{"compound": "BaCuCrAs2", "space_group": "I-4m2", "system": "(100) surface, 4.1 Å film", "method": "DFT-HSE06", "largest atomic spin magnetic moment [μB]": 3.408}
{"compound": "Rb3SbF6", "space_group": "R3", "system": "Hf_Sb center, 1 in 4", "method": "AM05", "largest atomic spin magnetic moment [μB]": 0.120}
{"compound": "TiPt4Se8Te2", "space_group": "P3m1", "method": "HSE06+D3(BJ)", "largest atomic spin magnetic moment [μB]": 0.076}
{"compound": "NiGeO3", "space_group": "R-3", "system": "(11-20) slab, 4.9 Å film", "method": "DFT-HSE06", "largest atomic spin magnetic moment [μB]": 1.722}
{"compound": "CsFeF4", "space_group": "Pbcm", "method": "WC", "remark": "not the ground state", "largest atomic spin magnetic moment [μB]": 4.141}
{"compound": "CuTiO3", "space_group": "P-1", "method": "PBEsol+U", "largest atomic spin magnetic moment [μB]": 0.734}
{"compound": "VPtSe4", "space_group": "C2/m", "system": "two-dimensional crystal, 1 layer", "method": "r2SCAN+D3(BJ)", "largest atomic spin magnetic moment [μB]": 1.275}
{"compound": "YScN2", "space_group": "R3m", "system": "V_Sc^{0} center (site 2 of 4), 48-atom cell", "method": "DFT (LDA)", "largest atomic spin magnetic moment [μB]": 0.157}
{"compound": "FeIn2S4", "space_group": "I-42m", "system": "(1 0 1) slab, 14.8 Å film", "method": "DFT-r2SCAN", "largest atomic spin magnetic moment [μB]": 3.333}
{"compound": "TiVO4", "space_group": "P2_1/m", "method": "TASK", "largest atomic spin magnetic moment [μB]": 1.099}
{"compound": "TiMnCoGe", "space_group": "F-43m", "system": "(110) surface, 4.1 Å film", "method": "PBEsol+SOC", "remark": "doubtful", "largest atomic spin magnetic moment [μB]": 2.117, "maximum on-site orbital magnetic moment (absolute value) [μB]": 0.026}
{"compound": "SrV3O7", "space_group": "Pmmn", "method": "LAK", "largest atomic spin magnetic moment [μB]": 1.029}
{"compound": "VAlO3", "space_group": "P21/m", "system": "(001) surface, 14.0 Å film", "method": "DFT-r2SCAN", "remark": "not the ground state", "largest atomic spin magnetic moment [μB]": 1.688}
{"compound": "SrAl4O7", "space_group": "C2/c", "system": "Hf_Sr center, 1 in 4", "method": "DFT-HSE06", "remark": "doubtful: differences from other cells or methods may come from unequal k-meshes, smearings or other settings", "largest atomic spin magnetic moment [μB]": 0.406}
{"compound": "InMnF3", "space_group": "Ama2", "system": "(1 0 0) slab, 8.1 Å film", "method": "DFT-r2SCAN", "remark": "not the ground state", "largest atomic spin magnetic moment [μB]": 4.305}
{"compound": "Al8P7As", "space_group": "Amm2", "system": "V_P^{0} center (site 2 of 5), 32-atom cell", "method": "DFT-r2SCAN", "largest atomic spin magnetic moment [μB]": 0.080}
{"compound": "Hf2VSnSe8", "space_group": "P2/m", "system": "sheet, 1 layer", "method": "HSE06+D3(BJ)", "remark": "not the ground state", "largest atomic spin magnetic moment [μB]": 1.142}
{"compound": "CsCrTe2", "space_group": "R-3m", "system": "(11-20) slab, 8.3 Å film", "method": "r2SCAN+rVV10", "largest atomic spin magnetic moment [μB]": 3.490}
{"compound": "GeCu2O4", "space_group": "C2/c", "method": "BEEF-vdW", "largest atomic spin magnetic moment [μB]": 0.581, "experiment": "GeCu2O4 (I41/amd): ordered moment = 0.89 μB (for Cu, roughly, at 2 K, by neutron diffraction, on a powder)"}
{"compound": "Mg3MoN4", "space_group": "C2/m", "system": "neutral N vacancy (site 2 of 3), 48-atom cell", "method": "r2SCAN+D3(BJ)-ATM", "remark": "doubtful: differences from other cells or methods may come from unequal k-meshes, smearings or other settings", "largest atomic spin magnetic moment [μB]": 0.491}
{"compound": "CoC4N2H4Cl2", "space_group": "Cmmm", "system": "two-dimensional crystal, 3 layers", "method": "EV93", "largest atomic spin magnetic moment [μB]": 2.572}
{"compound": "MnAu3", "system": "(0001) film, about 9 Å thick, with Cu for the outermost Au", "method": "DFT-HSE06", "largest atomic spin magnetic moment [μB]": 4.607}
{"compound": "Cu2NiSnO4", "space_group": "P2/m", "method": "DFT-r2SCAN", "largest atomic spin magnetic moment [μB]": 1.661}
{"compound": "scheelite-type PrAsO4", "method": "TASK", "largest atomic spin magnetic moment [μB]": 1.840}
{"compound": "MgVO3", "space_group": "Cmcm", "method": "r2SCAN+rVV10", "largest atomic spin magnetic moment [μB]": 0.778}
{"compound": "Cu3P2O8", "space_group": "R3", "method": "r2SCAN+rVV10", "remark": "not the ground state", "largest atomic spin magnetic moment [μB]": 0.700, "experiment": "Cu3P2O8 (P-1): ordered moment = 0.68 μB (for Cu)"}
{"compound": "Na2AcYS4", "space_group": "P2/m", "system": "As substituting for S (next to 2 Ac, 3 Na and 1 Y), 1 in 16", "method": "DFT-r2SCAN", "remark": "doubtful: differences from other cells or methods may come from unequal k-meshes, smearings or other settings", "largest atomic spin magnetic moment [μB]": 0.562}
{"compound": "SrNi2ZnF8", "space_group": "Cmmm", "system": "(1 0 0) slab, 10.2 Å film", "method": "r2SCAN+rVV10", "largest atomic spin magnetic moment [μB]": 1.758}
{"compound": "CrAl", "space_group": "Fd-3m", "method": "DFT-r2SCAN", "largest atomic spin magnetic moment [μB]": 2.965}
{"compound": "Fe", "space_group": "Fm-3m", "method": "DFT (LDA)", "remark": "doubtful", "largest atomic spin magnetic moment [μB]": 0.000, "experiment": "Fe (γ, Fm-3m): ordered moment = 0.7 μB (for Fe, neutron diffraction)"}
{"compound": "KInW2O8", "space_group": "P-3m1", "system": "H_i^{0} center, 36-atom cell", "method": "MS-PBEl", "remark": "doubtful: the result may have an error that comes from the set-up or the analysis", "largest atomic spin magnetic moment [μB]": 0.657}
{"compound": "HNiOCl", "space_group": "Cm", "system": "Au_Ni center, 1 in 9", "method": "DFT-PBEsol", "largest atomic spin magnetic moment [μB]": 1.533}